Simulation summary

| compound | space group | case | observed | functional | remark | result |
|---|---|---|---|---|---|---|
| Nb-Ru-Cu compound Nb₄Ru₅Cu | No. 12 | - | - | PET-MAD-S 1.6 (machine-learned potential) | without LO-TO splitting | highest-frequency Γ mode without LO–TO splitting 239 cm-1 |
| Ca3MgC4N8 | R-3m | - | - | DFT (PBEsol) | - | frequency of the lowest Γ-point optical mode (negative values denote imaginary frequencies) 103.5 cm-1 |
| Ti-Mo-Ir compound Ti₅Mo₄Ir | No. 123 | - | - | WC | - | theoretical VBM–CBM gap 0.00 eV |
| TaAlW2Mo2 | I4/mmm | - | - | PET-OMat-S (machine-learned potential) | - | c44 87.01 GPa; Poisson's ratio (Voigt–Reuss–Hill average) 0.354; longitudinal wave velocity of the polycrystalline aggregate 4.933 km s⁻¹; polycrystalline transverse sound velocity 2.348 km s⁻¹; Debye temperature from elastic wave velocities 311.1 K |
| Zr3NbFe2 | P4/mmm | - | - | SevenNet-0 (machine-learned potential) | - | c11 184.8 GPa; c12 132.9 GPa; c13 128.4 GPa; c33 159.8 GPa; c44 -22.52 GPa |
| Ba-Pb compound BaPb₃ | No. 166 | (0001) biaxial strain, ε = +1.6% | unstrained BaPb3 (R-3m): band gap 0 eV (a metal, no gap) | DFT (r2SCAN) | - | theoretical VBM–CBM gap 0.00 eV |
| Mo-Co compound MoCo | No. 166 | - | - | N12 | not the ground state | ΔHf 0.25 eV/atom |
| MnSn₂TaO₈ (manganese tin tantalum oxide) | No. 71 | - | - | HSEsol | - | net spin moment 0.33 μB/atom |
| Y-Au-Pt compound Y₂AuPt₃ | No. 99 | - | - | DFT (PBEsol) | doubtful | DOS near EF (about ±0.2 eV) 0.430 states/eV per atom |
| Ba₂ScAgO₄ (barium scandium silver oxide) | No. 123 | - | - | LMBJ | doubtful | effective mass of electrons 1.79 m₀ |
| Ru-Ni compound Ru₃Ni | No. 25 | - | - | DFT (r2SCAN) | - | average volume per atom 12.9 A^3/atom |
| IrZn7 | Fm-3m | - | - | DFT (PBEsol) | - | average volume per atom 13.6 A^3/atom |
| Mn₁₆PbGe (manganese lead germanide) | No. 12 | - | - | DFT (r2SCAN) | - | density 9.416 g/cm³; average nearest-neighbour interatomic distance 2.317 angstrom; unit-cell edge length a 8.370 angstrom; unit cell dimension b 7.608 angstrom; c lattice constant 7.071 angstrom; β (conventional cell) 114.8 ° |
| K2CeAg2S4 | C2/m | -3% uniaxial strain along [001] | - | DFT (r2SCAN) | - | average volume per atom 24.2 A^3/atom |
| Sn₃VS₇Se | No. 156 | (0001) biaxial strain, ε = -3% | - | DFT (r2SCAN) | - | net spin moment 0.09 μB/atom |
| Ni₃AgSb₂Bi | No. 8 | +1.5% uniaxial strain parallel to [001] | - | DFT (r2SCAN) | - | DOS near EF (about ±0.2 eV) 0.421 states/eV per atom; strain energy per atom 1.290 meV/atom; applied uniaxial stress (σ > 0 for tension) 1.418 GPa |